DFT results

CuAgI2 (space group P-4m2)
functional: MACE-MPA-0 (machine-learned potential)
volume: 32.1 Å³ per atom

AgReO₄ (silver(I) perrhenate) (space group I4₁/a)
functional: PBE
volume: 15.0 Å³ per atom
measured: volume 14.18 Å³/atom (297 K, diffraction)